DFT results

Crystal	experiment	Theory	Hole mass (harmonic mean over directions) [m_e]
CdTe	hole mass 0.63 m_e (zincblende, 300 K)	LDA	0.130
beta-CuCl	CuCl (F-43m): hole mass 2 m_e (experimental value from a literature table)	PW91	0.914